Computed values

| crystal | symmetry | expt. | method | volume per atom [Å^3/atom] |
|---|---|---|---|---|
| laitakarite (Bi4Se3) | R-3m | volume = 30.08 Å³/atom (diffraction) | PBE+D3(BJ) | 29.8 |